Computed values

With DFT (PBE), we obtain for rhombohedral KSn<sub>4</sub>P<sub>3</sub>O<sub>12</sub> (R3c, rhombohedral) ((0001) in-plane biaxial strain of +2.4%) (remark: doubtful: the cells may differ in a second way, such as a distortion that only some of them made, so their differences needn't come from the stated change) a calculated smallest direct gap of 3.867 eV.

With revTPSS, we obtain for rhombohedral LiBiO<sub>3</sub> (R-3c, rhombohedral) (pressure: 2.5 GPa) a mean electron effective mass of 0.49 m_e.

Calculations on α-Sn with DFT (PBE) yield a bulk modulus of 36 GPa. In experiments on Sn (Fd-3m), the bulk modulus is 42.6 GPa (α (diamond cubic)).

Calculations on TiBiFe2O6 (No. 146) (P = 6 GPa) with PET-OMat-S (machine-learned potential) yield a volume of 11.7 Å³/atom.

Calculations on rhombohedral Li<sub>2</sub>NbBiO<sub>6</sub> (R3, rhombohedral) with DFT (PBEsol) yield a mean electron effective mass of 0.62 m_e.

With WC, we obtain for monoclinic Ni<sub>2</sub>Cu<sub>5</sub> (C2/m, monoclinic) a calculated band gap of 0.00 eV.

With r2SCAN meta-GGA, we obtain for monoclinic La<sub>3</sub>YO<sub>6</sub> (Pm, monoclinic) ((001) in-plane biaxial strain of -1.5%) a calculated band gap of 4.14 eV.

With DFT (PBE), we obtain for tetragonal ScNbO<sub>4</sub> (P-4m2, tetragonal) a calculated smallest direct gap of 2.229 eV. In the lab, ScNbO4 (monoclinic wolframite-type, P2/c) shows a band gap of 4.8 eV (powder, UV-vis diffuse reflectance).

With MS2, we obtain for hexagonal Sb (P6<sub>3</sub>/mmc, hexagonal) (remark: doubtful: it includes the strain energy of another functional's geometry) an energy relative to the R-3m structure of 124.8 meV/atom.

Calculations on tetragonal ScAlO<sub>3</sub> (I4/mcm, tetragonal) with DFT (PBE) (remark: doubtful: it includes the strain energy of another functional's geometry) yield a formation energy of -3.04 eV/atom.

With DFT-LDA, we obtain for monoclinic InGa<sub>2</sub>Sb<sub>2</sub>As (Cm, monoclinic) a calculated band gap of 0.00 eV.

With GW (G0W0@PBEsol), we obtain for WSTe (R3m) (at 2 GPa) a calculated band gap of 0.70 eV.